Simulation summary

Within GW (G0W0@PBE), trigonal TiSnSi$_2$O$_8$ (space group P3, #143) (external pressure of 3 GPa) is found to have a calculated smallest direct gap of 6.388 eV.
Within RPBE, InGa2P3 (space group I-4m2) (+0.75% biaxial strain in the (110) plane) is found to have a calculated smallest direct gap of 1.300 eV.
Within PBE, monoclinic aluminium niobate (space group C2/m, #12) (+1% [100] uniaxial strain) is found to have a calculated smallest direct gap of 3.873 eV.
monoclinic AlGaB$_4$N$_6$ (space group Pm, #6) (-2% equibiaxial strain in (001)) was studied in r2SCAN, where its calculated smallest direct gap equals 3.139 eV.
cubic KLaZrTiO$_6$ (space group F$\bar{4}$3m, #216) was studied in PBEsol, where its calculated smallest direct gap equals 2.280 eV.
Within PBE, monoclinic HfZr$_3$S$_2$Se$_6$ (space group Pm, #6) is found to have a calculated smallest direct gap of 0.263 eV.
Experiment gives InSe (P63/mmc) a band gap of 1.27 eV (300 K, optical absorption). Within LDA, beta-indium monoselenide (space group P6$_3$/mmc, #194) is found to have a calculated smallest direct gap of 0.305 eV.
As measured, unstrained C (diamond, Fd-3m) has a smallest direct gap of 7.3 eV. Within LDA, C (space group Fd-3m) (-0.5% biaxial strain in the (001) plane) is found to have a calculated smallest direct gap of 5.496 eV.
Within HSE06@PBE, orthorhombic Zn$_3$S$_2$Se (space group C222, #21) is found to have a calculated smallest direct gap of 1.967 eV.
In the lab, LaHfNO2 (Pnma) shows a band gap of 3.35 eV. Within revTPSS, LaHfNO2 (space group Pmma) is found to have a calculated smallest direct gap of 1.259 eV.
Experimentally, unstrained LiNbO3 (R3c) has a smallest direct gap of 4.0 eV (single crystal, 298 K, direct transition). LiNbO3 (space group P21/c) (-0.75% uniaxial strain along [100]) was studied in PBEsol, where its calculated smallest direct gap equals 3.443 eV.
Experimentally, unstrained HgGa2Se4 (thiogallate, I-4) has a smallest direct gap of 1.95 eV (300 K, optical). defect chalcopyrite mercury gallium selenide (space group I$\bar{4}$, #82) (+2% equibiaxial strain in (001)) was studied in PBE0@PBE, where its calculated smallest direct gap equals 2.388 eV.
Within PBE, the strontium cadmium oxide SrCdO2 (space group R-3m) is found to have a calculated smallest direct gap of 1.842 eV.
Within HSE06, trigonal CdMgSSe (space group P3m1, #156) (+1% [1$\bar{1}$00] uniaxial strain) is found to have a calculated smallest direct gap of 2.142 eV.
tetragonal zirconium oxysulfide was studied in HSE06, where its calculated smallest direct gap equals 1.630 eV.
As measured, In0.4Ga0.6P (alloy, F-43m) has a band gap of 1.85 eV (approximate, 30-35 nm film made by In ion implantation into GaP(111) and annealing). Within PBEsol0, rhombohedral ordered In$_{0.4}$Ga$_{0.6}$P (space group R3m, #160) (external pressure of 2 GPa) is found to have a calculated smallest direct gap of 2.360 eV.